{"compound": "V2SeS", "space_group": "Pmc21", "method": "GGA-PBEsol", "atomic volume [Å³ per atom]": 14.2}
{"compound": "ordered Ba₀.₇₅Sr₀.₂₅O₂", "space_group": "Fmmm", "method": "HSE", "atomic volume [Å³ per atom]": 17.5}
{"compound": "Au1 Cu2 Rh1", "space_group": "P4/mmm", "method": "PET-OMAD-S (machine-learned potential)", "atomic volume [Å³ per atom]": 13.3}
{"compound": "Co8 Ni3", "space_group": "C2/m", "method": "GGA-PBEsol", "atomic volume [Å³ per atom]": 10.4}
{"compound": "ordered Cd₀.₄Zn₀.₆S", "space_group": "Cm", "method": "Stillinger-Weber (force field)", "atomic volume [Å³ per atom]": 21.7}
{"compound": "Pb4 Se2 Sn1 Te3", "space_group": "C2/m", "method": "r²SCAN", "atomic volume [Å³ per atom]": 32.2}
{"compound": "Au2 Cu1 Sc3", "space_group": "P4/mmm", "method": "SevenNet-0 (machine-learned potential)", "atomic volume [Å³ per atom]": 19.0}
{"compound": "Zr2VCo3", "space_group": "R-3m", "method": "PET-OMat-S (machine-learned potential)", "atomic volume [Å³ per atom]": 14.3}
{"compound": "Nb4RuRhAl6", "space_group": "P-3m1", "method": "PET-MAD-S 1.6 (machine-learned potential)", "atomic volume [Å³ per atom]": 15.4}
{"compound": "O6 Pb1 Ru2", "space_group": "P3̄1m", "method": "r²SCAN", "atomic volume [Å³ per atom]": 13.3}
{"compound": "Al1 Ca6 Ga2 La3 N3", "space_group": "C2/m", "method": "HSE", "atomic volume [Å³ per atom]": 24.3}
{"compound": "Al1 Hf1 In1 Ti1", "space_group": "I4/mmm", "method": "PET-OMAD-S (machine-learned potential)", "atomic volume [Å³ per atom]": 18.4}
{"compound": "Nb2 Pd1 Se6", "space_group": "C2/m", "method": "rVV10", "atomic volume [Å³ per atom]": 23.0}
{"compound": "Fe7 Ni2", "space_group": "P3̄m1", "method": "PET-OMat-S (machine-learned potential)", "atomic volume [Å³ per atom]": 11.5}
{"compound": "KBr2", "space_group": "C2/m", "method": "GGA-PBEsol", "atomic volume [Å³ per atom]": 40.5}
{"compound": "dilithium carbonate (Li₂CO₃)", "space_group": "P6₃/mmc", "experiment": "Li2CO3 (C2/c): volume 9.74 Å³/atom (diffraction)", "method": "r²SCAN", "atomic volume [Å³ per atom]": 9.4}
{"compound": "NbPdGe", "space_group": "Pnma", "method": "r²SCAN", "atomic volume [Å³ per atom]": 15.9}
{"compound": "Ag1 Au4 Ca2 In6 Y4 Zn1", "space_group": "Imm2", "method": "HSE", "atomic volume [Å³ per atom]": 23.1}
{"compound": "BeHg3Te2S2", "space_group": "Amm2", "method": "mBEEF", "atomic volume [Å³ per atom]": 27.0}
{"compound": "Cu2 La1 P2", "space_group": "P4/nmm", "method": "r²SCAN", "atomic volume [Å³ per atom]": 16.8}
{"compound": "Al9 Ti2 W1", "space_group": "Fmmm", "method": "EAM (force field)", "remark": "doubtful: it relaxed to a cell whose proportions differ from the given one's by over 8%", "atomic volume [Å³ per atom]": 16.8}
{"compound": "Ca1 Ir1 Mn1 O4", "space_group": "P2/m", "method": "GGA-PBEsol", "atomic volume [Å³ per atom]": 12.1}
{"compound": "F1 Mo1 Na1 O3", "space_group": "P2₁/m", "method": "PET-MAD-S 1.6 (machine-learned potential)", "atomic volume [Å³ per atom]": 13.4}
{"compound": "Ru1 Ta5", "space_group": "C2/m", "method": "r²SCAN", "atomic volume [Å³ per atom]": 17.2}